{"compound": "CdCrV₃O₁₀", "space_group": "C2/m, no. 12", "method": "r2SCAN meta-GGA", "largest spin moment on one atom [μB]": 2.750}
{"compound": "Ag₂Ga₂SeSTe₂", "system": "isolated sheet", "method": "PBEsol+D3(BJ)", "density of states within about 0.2 eV of the Fermi level [states/eV per atom]": 0.328}
{"compound": "hexagonal cadmium monosulfide", "system": "+0.8% biaxial strain parallel to (0001)", "method": "SevenNet-0 (machine-learned potential)", "volume [Å³/atom]": 26.5, "measured": "unstrained CdS (P63mc): volume = 25.12 Å³/atom (diffraction)"}
{"compound": "LiAgB₂C₂", "space_group": "Imm2, no. 44", "method": "SCAN", "remark": "doubtful", "density of states within about 0.4 eV of the Fermi level [states/eV per atom]": 0.058}
{"compound": "gold dioxide (AuO₂)", "space_group": "Fmmm, no. 69", "method": "r2SCAN+rVV10", "longest distance from O to its first shell of neighbours [Å]": 1.958}
{"compound": "Si4Sn3Ge", "space_group": "P-43m", "method": "DFT (PBEsol)", "density of states within about 0.2 eV of the Fermi level [states/eV per atom]": 0.022}
{"compound": "Ba₂CuS₃", "space_group": "P6̄, no. 174", "system": "P = 1.5 GPa", "method": "DFT (PBEsol)", "remark": "doubtful: the average over energy may be far from the value at the Fermi level itself, and can even change the other way", "density of states within about 0.2 eV of the Fermi level [states/eV per atom]": 0.983}
{"compound": "Sr2Cu5Cd5", "space_group": "P-6m2", "method": "SevenNet-l3i5 (machine-learned potential)", "remark": "without LO-TO splitting", "top optical phonon [cm-1]": 208}
{"compound": "TiSeTe", "system": "isolated sheet", "method": "HSE06 hybrid DFT", "remark": "doubtful", "electron affinity [eV]": 4.96}
{"compound": "Sb₄SeS", "space_group": "P3m1, no. 156", "method": "rev-vdW-DF2", "density [g/cm³]": 6.013, "mean distance to the nearest neighbour [Å]": 2.875, "lattice constant a [Å]": 4.112, "lattice constant c [Å]": 22.55, "mean distance from the Sb site to its first shell of neighbours [Å]": 3.011}
{"compound": "rock-salt tin monoarsenide", "method": "revTPSS", "density of states within about 0.2 eV of the Fermi level [states/eV per atom]": 0.322, "mean Fermi velocity [10⁵ m/s]": 14.72}
{"compound": "LaYSe₃", "space_group": "P3m1, no. 156", "system": "at the lattice parameters of LaYS₃", "method": "GW (G₀W₀@PBE)", "theoretical smallest direct gap [eV]": 1.959}
{"compound": "Ca₃ZrCAs₂", "space_group": "P6̄m2, no. 187", "method": "PW91", "remark": "doubtful: it includes the strain energy of another functional's geometry", "energy of formation [eV/atom]": -0.56}
{"compound": "CrFe₃O₆", "space_group": "R3, no. 146", "system": "-1% biaxial strain parallel to (0001)", "method": "DFT (PBE)", "strain normal to the (0001) plane [%]": 0.913}
{"compound": "HfAg5Sn2", "space_group": "Pmm2", "system": "+2% biaxial strain in the (100) plane", "method": "r2SCAN meta-GGA", "theoretical band gap [eV]": 0.00}
{"compound": "CoNiAl₂", "space_group": "P4/mmm, no. 123", "method": "DFT (PBEsol)", "volume [Å³/atom]": 11.5}
{"compound": "HgZnSSe", "space_group": "R3m, no. 160", "method": "HSE06@PBE", "theoretical band gap [eV]": 1.05}
{"compound": "Sn₅MgO₆", "space_group": "P4mm, no. 99", "system": "+1.6% biaxial strain parallel to (001)", "method": "r2SCAN+D3(BJ)", "hole mass (harmonic mean over directions) [m_e]": 1.482, "energy relative to the unstrained cell [meV/atom]": 4.826, "mean in-plane stress, positive in tension [GPa]": 2.900}
{"compound": "EuPd₂Ge₂", "space_group": "P4/nmm, no. 129", "system": "+1.5% biaxial strain parallel to (110)", "method": "PW91", "net moment [μB/atom]": 1.38}
{"compound": "Ag2CuSn", "space_group": "P3m1", "method": "DFT (PBE)", "remark": "doubtful", "mean Fermi velocity [10⁵ m/s]": 9.663}
{"compound": "WN", "space_group": "P63/mmc", "method": "PET-OMAD-S (machine-learned potential)", "bulk modulus [GPa]": 377, "measured": "WN (P-6m2): bulk modulus = 383 GPa"}
{"compound": "WGe₂SiO₈", "space_group": "P3m1, no. 156", "method": "DFT (PBEsol)", "volume [Å³/atom]": 22.0}
{"compound": "Mg₂AsCl", "space_group": "R3m, no. 160", "system": "-3% biaxial strain parallel to (0001)", "method": "PET-OMat-S+D3(BJ) (machine-learned potential)", "volume [Å³/atom]": 24.7}
{"compound": "W₄S₇Se", "space_group": "P3m1, no. 156", "system": "P = 2 GPa", "method": "GFN1-xTB (tight binding)", "theoretical smallest direct gap [eV]": 1.625}